Calculated properties

## marcasite-type RuAs2 [Pnnm]
AM05 results
computed band gap: 0.4 eV
experimental value: band gap = 0.8 eV (powder, 300 K, optical reflectance)

## TlInP2 [R3m], +2% biaxial strain in the (11-20) plane
LDA results
computed band gap: 0.0 eV

## C14 Mn2Ta, +1.6% equibiaxial strain in (0001)
GGA-PBEsol results
computed band gap: 0.0 eV

## LaNaO6Ti2 [No. 38]
HSEsol results
computed band gap: 3.4 eV

## BiFe6Ga [No. 187], opposite spins on successive (0001) layers
PW91 results
computed band gap: 0.0 eV

## Bi3SbTe6, sheet, +0.8% biaxial strain in its plane
HSE06@PBE results
computed band gap: 1.2 eV

## HNaO [No. 160], shear strain of +0.75% between the [0001] and [11-20] directions
GGA-PBEsol results
computed band gap: 3.4 eV

## SSn [No. 62], +2% uniaxial strain parallel to [001]
GLLB-SC results
remark: doubtful: the k-points may have missed a band edge, or a crossing of bands
computed band gap: 1.2 eV
experimental value: unstrained SSn (orthorhombic, Pnma): band gap = 1.07 eV (ceramic)

## Hf4Se7Te [No. 8]
HSE results
computed band gap: 0.6 eV

## Se4SnZr, isolated sheet, both in-plane lattice constants changed by +2.4%
GGA-PBE results
computed band gap: 0.0 eV

## MoTaW2 [No. 47]
WC results
computed band gap: 0.0 eV

## C2SiTi [No. 156], P3m1-ordered, unlike-pair fraction 38%
r²SCAN results
computed band gap: 1.3 eV